DFT results

DFT-PBEsol run on GaTe, sheet finished: in-plane ⟨Y_2D⟩ = 58.67 N/m
SevenNet-l3i5 (machine-learned potential) run on trigonal ordered Ge0.5Si0.5O2 (P321, #150), at 6 GPa finished: average volume per atom = 15.2 Å³/atom
DFT-PBEsol run on rhombohedral ordered Sc0.5In0.5N (R-3m, #166), +1% biaxial strain in the (11-20) plane finished: out-of-plane strain normal to (11-20) = -0.537 %
DFT-PBEsol run on Ga2Al2Sb3As (R3m) finished: average volume per atom = 27.5 Å³/atom
DFT-r2SCAN run on orthorhombic NiSi (Pmmn, #59) finished: average volume per atom = 11.3 Å³/atom [observed: NiSi (Pnma): volume 12.09 Å³/atom (diffraction)]
Stillinger-Weber (force field) run on monoclinic ordered Cd0.2Hg0.2Zn0.6Te (Cm, #8) finished: average volume per atom = 30.4 Å³/atom
DFT-PBEsol run on tetragonal ordered Hf0.75Zr0.25O2 (P-42m, #111), -0.5% biaxial strain in the (001) plane finished: conduction-band effective mass = 0.86 m_e
DFT-PBE run on orthorhombic GePd, +1% biaxial strain in the (010) plane finished: density of states N(E) averaged over approximately E_F ± 0.2 eV = 0.298 states/eV per atom
DFT-PBE run on rutile GeO2, -1.6% uniaxial strain along [100] (remark: without LO-TO splitting) finished: maximum zone-center phonon frequency (no LO-TO splitting) = 794 1/cm [observed: unstrained GeO2 (rutile-type, P42/mnm): highest zone-centre phonon 873 cm⁻¹ (300 K, micro-Raman spectroscopy)]
DFT (LDA) run on hexagonal C2Mo (P6_222, #180) finished: average volume per atom = 8.5 Å³/atom
DFT-PBEsol run on rhombohedral ordered Si0.5Sn0.5 (R3m, #160) finished: enthalpy of formation = 0.15 eV atom⁻¹
DFT-PBE run on cubic FeNi (Pm-3m, #221) finished: average volume per atom = 11.7 Å³/atom [observed: FeNi (P4/mmm): volume 11.49 Å³/atom (diffraction)]
DFT-PBEsol run on tetragonal CoIrNiSi6 (I4mm, #107), at 6 GPa finished: unit-cell parameter a = 3.776 Å, c = 16.55 Å, crystal density = 6.729 g/cm3, average distance from each atom to its closest neighbor = 2.306 Å
DFT (LDA) run on CdGeSe2 (P4mm) finished: density of states N(E) averaged over approximately E_F ± 0.2 eV = 0.301 states/eV per atom, Fermi velocity averaged over the Fermi surface = 4.365 10⁵ m/s
rev-vdW-DF2 run on monoclinic GeO2Zn (C2/m, #12), at 6 GPa finished: longest center-to-vertex distance in the Zn coordination polyhedron = 2.218 Å, volume change = -6.282 %
HSEsol run on AlHO2, sheet, +1.2% uniaxial strain in its plane, at right angles to a shortest lattice vector (remark: doubtful: the run may have ended in a false, metastable or unconverged electronic or spin state) finished: electron affinity = 1.17 eV